Computed values

1. zinc-blende Sn0.5Ge0.5, +4.5% equibiaxial strain in (001), other strain components zero: PBEsol N(E) within ~0.2 eV of E_F 0.099 states/eV per atom, direction-averaged Drude plasma frequency 1.632 eV, free-carrier plasma energy in the ab plane 1.664 eV, unscreened plasma frequency along c 1.566 eV, (ρλ)_avg over directions 124.4 10⁻¹⁶ Ω m², in-plane ρλ product 119.8 10⁻¹⁶ Ω m²
2. Ti3VAl2C2 (P3m1): WC (remark: doubtful: the average over energy may be far from the value at the Fermi level itself, and can even change the other way) N(E) within ~0.2 eV of E_F 0.434 states/eV per atom
3. GaAlNAs (P-4m2), cell parameters taken from GaAlNP: LDA N(E) within ~0.2 eV of E_F 0.151 states/eV per atom
4. TiPtAl (P63/mmc): HISS N(E) within ~0.2 eV of E_F 0.462 states/eV per atom
5. PbSn2ZnTe4 (C2/m): r²SCAN+SOC N(E) within ~0.2 eV of E_F 0.140 states/eV per atom
6. CaCrMnP2 (I-4m2): r2SCAN (remark: doubtful: it relaxed to a cell whose proportions differ from the given one's by over 8%) N(E) within ~0.2 eV of E_F 0.502 states/eV per atom, spin polarization around the Fermi energy -28.19 %, G_H 45.20 GPa, isotropic Young's modulus in the Voigt–Reuss–Hill (VRH) scheme 110.7 GPa, c11 177.4 GPa, c12 64.54 GPa
7. ScCu4Cd (F-43m), +2.4% equibiaxial strain in (110), other strain components zero: optPBE-vdW N(E) within ~0.2 eV of E_F 0.495 states/eV per atom, E(ε) − E(0) 11.67 meV per atom, avg. in-plane stress (+ = tension) 5.122 GPa
8. L21 Co2FeSi, under biaxial strain of +2.25% in the (001) plane: PBEsol N(E) within ~0.2 eV of E_F 1.160 states/eV per atom, ⟨v_F⟩ 2.192 10⁵ m/s, spin polarization around the Fermi energy -67.01 %, maximum spin magnetic moment on a single atom 2.728 Bohr magnetons, E(ε) − E(0) 8.413 meV per atom, avg. in-plane stress (+ = tension) 5.291 GPa; vs lab value: unstrained Co2FeSi (L2_1 full Heusler, Fm-3m): ordered moment = 2.6 μB (for Fe, 300 K, XMCD at L2)
9. PbInN (P4/nmm): TM N(E) within ~0.2 eV of E_F 0.360 states/eV per atom
10. Pd2In3 (P-3m1), -2.4% equibiaxial strain in (0001), other strain components zero: SCAN N(E) within ~0.2 eV of E_F 0.246 states/eV per atom
11. MgAu2AgAl2 (P-3m1): AM05 N(E) within ~0.2 eV of E_F 0.230 states/eV per atom
12. TiNb2TaC3 (R3m): optB86b-vdW N(E) within ~0.2 eV of E_F 0.518 states/eV per atom